Task: estimate the HSE06 hybrid DFT result for TbSeBr (space group Pmmn) (remark: 4f levels left out).
Answer: calculated least direct gap 3.16 eV and calculated band gap with spin-orbit coupling 3.01 eV

Q: What does HSE06 hybrid DFT give for SrAu2SiSe4 (space group I222)?
A: The calculated least direct gap is 1.75 eV and the calculated band gap with spin-orbit coupling is 1.31 eV.

Task: estimate the r2SCAN meta-GGA result for CuZn3O(PO4)2 (space group C2/m).
Answer: calculated least direct gap 1.29 eV

Task: estimate the HSE06 hybrid DFT result for LiCa4B3N6 (space group Im-3m).
Answer: calculated least direct gap 4.19 eV

Task: estimate the r2SCAN+rVV10 result for breyite (CaSiO3) (space group P-1).
Answer: calculated least direct gap 5.52 eV

Task: estimate the HSE06 hybrid DFT result for Na2Pb3Br8 (space group C2/m).
Answer: calculated least direct gap 3.81 eV

Task: estimate the HSE06 hybrid DFT result for Li3InO3 (space group P-31c).
Answer: calculated least direct gap 4.77 eV and calculated band gap with spin-orbit coupling 4.74 eV

Task: estimate the HSE06 hybrid DFT result for MgHgTe2 (space group R3m).
Answer: calculated least direct gap 0.99 eV and calculated band gap with spin-orbit coupling 0.69 eV

Task: estimate the HSE06 hybrid DFT result for Ag2BeSnTe4 (space group I-42m).
Answer: calculated least direct gap 0.31 eV

Task: estimate the r2SCAN meta-GGA result for BeGa2S4 (space group I-4).
Answer: calculated least direct gap 3.25 eV

Q: What does HSE06 hybrid DFT give for CsInI2 (space group P21/m)?
A: The calculated least direct gap is 3.52 eV and the calculated band gap with spin-orbit coupling is 3.21 eV.

Q: What does HSE06 hybrid DFT give for cubic antiperovskite Na3OBr?
A: The calculated least direct gap is 3.38 eV and the calculated band gap with spin-orbit coupling is 3.36 eV.

Q: What does r2SCAN meta-GGA give for CaPtF6 (space group R-3)?
A: The calculated least direct gap is 3.25 eV.

Q: What does r2SCAN+U give for BaV6O11 (space group Cmcm)?
A: The calculated least direct gap is 0.40 eV.

Q: What does HSE06 hybrid DFT give for usovite (Ba2CaMgAl2F14)?
A: The calculated least direct gap is 9.75 eV.

Task: estimate the HSE06 hybrid DFT result for Sb2Te2S (space group R-3m).
Answer: calculated least direct gap 0.46 eV

Task: estimate the HSE06 hybrid DFT result for NaGaP (space group C2/m).
Answer: calculated least direct gap 1.19 eV, calculated band gap with spin-orbit coupling 1.08 eV, density 3.25 g/cm³ and energy above competing phases 55 meV/atom

Experiment gives Pb2MgWO6 (C2221) a density of 9190 kg/m³.
Task: estimate the HSE06 hybrid DFT result for cubic Pb2MgWO6.
Answer: calculated least direct gap 3.84 eV, density 9.44 g/cm³ and energy above competing phases 44 meV/atom

Task: estimate the HSE06 hybrid DFT result for Ba4Mg(CN2)4F2 (space group P21/c).
Answer: calculated least direct gap 5.00 eV, calculated band gap with spin-orbit coupling 5.00 eV, density 4.46 g/cm³ and energy above competing phases 6 meV/atom

As measured, ZnIn2Se4 (I-4) has a smallest direct gap of 1.82 eV (thiogallate, 300 K, optical) and a band gap of 1.82 eV.
Q: What does HSE06 hybrid DFT give for ZnIn2Se4 (space group I-4)?
A: The calculated least direct gap is 1.94 eV and the calculated band gap with spin-orbit coupling is 1.80 eV.

Task: estimate the HSE06 hybrid DFT result for olivine-type Mg2SnSe4.
Answer: calculated least direct gap 2.37 eV

Q: What does HSE06 hybrid DFT give for Sn2Sb2Te5 (space group P-3m1)?
A: The calculated least direct gap is 0.44 eV.

Task: estimate the HSE06 hybrid DFT result for Sc11Nb3O24 (space group P1).
Answer: calculated least direct gap 4.84 eV

In the lab, Mg2GeO4 (Pnma) shows a density of 4.018 g/cm³ (olivine, 298 K). In the lab, Mg2GeO4 (spinel, Fd-3m) shows an optical gap of 5.1 eV (film, spectroscopic ellipsometry).
Task: estimate the HSE06 hybrid DFT result for olivine Mg2GeO4.
Answer: calculated least direct gap 5.50 eV, calculated band gap with spin-orbit coupling 5.50 eV, density 4.03 g/cm³ and energy above competing phases 12 meV/atom

Measurements on TeO3 (R-3c) find a band gap of 3.25 eV (VF3-type rhombohedral (phase I, beta-TeO3), powder).
Q: What does HSE06 hybrid DFT give for TeO3 (space group R-3c)?
A: The calculated least direct gap is 3.05 eV and the calculated band gap with spin-orbit coupling is 3.03 eV.

Q: What does HSE06 hybrid DFT give for Sc3RhO6 (space group R-3)?
A: The calculated least direct gap is 3.85 eV and the calculated band gap with spin-orbit coupling is 3.84 eV.

Task: estimate the HSE06 hybrid DFT result for Zn2P2S6 (space group C2/m).
Answer: calculated least direct gap 3.57 eV

Q: What does HSE06 hybrid DFT give for MoTeSe (space group P-3m1)?
A: The calculated least direct gap is 1.65 eV and the calculated band gap with spin-orbit coupling is 0.88 eV.

Q: What does HSE06 hybrid DFT give for Ag2CdGeTe4 (space group I-4)?
A: The calculated least direct gap is 0.82 eV.

Task: estimate the HSE06 hybrid DFT result for Ba(ClO3)2·H2O (space group C2/c).
Answer: calculated least direct gap 7.09 eV

Task: estimate the HSE06 hybrid DFT result for BaPr2CuO5 (space group P4/mbm) (remark: 4f levels left out).
Answer: calculated least direct gap 3.77 eV and calculated band gap with spin-orbit coupling 3.59 eV

Task: estimate the HSE06 hybrid DFT result for BaSrO2 (space group R-3m).
Answer: calculated least direct gap 4.00 eV and calculated band gap with spin-orbit coupling 3.94 eV